r2SCAN predicts that PdGd (Pm-3m, cubic) has a largest atomic moment of 7.12 μB, a magnetisation of 0.00 T, a size of the spin polarisation at Fermi level of 0.0 % and a lead of parallel spins over the best other order of -5 meV per magnetic atom. In experiments on PdGd (CrB type, Cmcm), the saturation magnetisation is 2.02 T (polycrystal, 3.95 K, vibrating sample magnetometer).
r2SCAN gives SnMn2Li3As (P4/nmm, tetragonal) a largest atomic moment of 4.10 μB, a magnetisation of 0.00 T and a lead of parallel spins over the best other order of -263 meV per magnetic atom.
r2SCAN gives Ni9Mn8Li10Ge9 (Imm2, orthorhombic) a largest atomic moment of 3.73 μB, a magnetisation of 0.82 T, a size of the spin polarisation at Fermi level of 38 % and a lead of parallel spins over the best other order of 42 meV per magnetic atom.
r2SCAN predicts that Ni2CuCl7 (P2/c, monoclinic) has a largest atomic moment of 1.59 μB, a magnetisation of 0.09 T and a lead of parallel spins over the best other order of -4 meV per magnetic atom.
r2SCAN gives Rh4Mn2TiGe (P4/nmm, tetragonal) a largest atomic moment of 3.95 μB, a magnetisation of 1.03 T, a size of the spin polarisation at Fermi level of 48 % and a lead of parallel spins over the best other order of 43.6 meV per magnetic atom.
r2SCAN predicts that U3NbSb5 (P63/mcm) (remark: the magnetic order is undecided) has a largest atomic moment of 2.59 μB, a magnetisation of 0.17 T, a size of the spin polarisation at Fermi level of 23 % and a lead of parallel spins over the best other order of -4 meV per magnetic atom.
r2SCAN+rVV10 gives BaCoS2 (P21/m) a largest atomic moment of 2.22 μB, a magnetisation of 0.00 T and a lead of parallel spins over the best other order of -122 meV per magnetic atom. Measurements on BaCoS2 (P4/nmm) find an ordered moment of 3 μB (for Co, roughly, by neutron diffraction, on a powder).
r2SCAN predicts that Cu6Mn3Ge4 (P6/mmm, hexagonal) has a largest atomic moment of 4.09 μB, a magnetisation of 0.24 T, a size of the spin polarisation at Fermi level of 10 % and a lead of parallel spins over the best other order of -107.2 meV per magnetic atom.
r2SCAN gives LiMn2O3 (Cmc21) a largest atomic moment of 3.44 μB, a magnetisation of 0.00 T and a lead of parallel spins over the best other order of -91.2 meV per magnetic atom.
r2SCAN+U+rVV10 gives V2TiI6 (P-31m, trigonal) a largest atomic moment of 2.69 μB, a magnetisation of 0.00 T and a lead of parallel spins over the best other order of -11 meV per magnetic atom.
r2SCAN+U gives V2NaF6 (P312, trigonal) a largest atomic moment of 2.20 μB, a magnetisation of 0.55 T and a lead of parallel spins over the best other order of 7 meV per magnetic atom.
r2SCAN predicts that FeCo3Li2O8 (R-3m, rhombohedral) (remark: the magnetic order is undecided) has a largest atomic moment of 2.29 μB, a magnetisation of 0.28 T, a size of the spin polarisation at Fermi level of 96 % and a lead of parallel spins over the best other order of 0.0 meV per magnetic atom.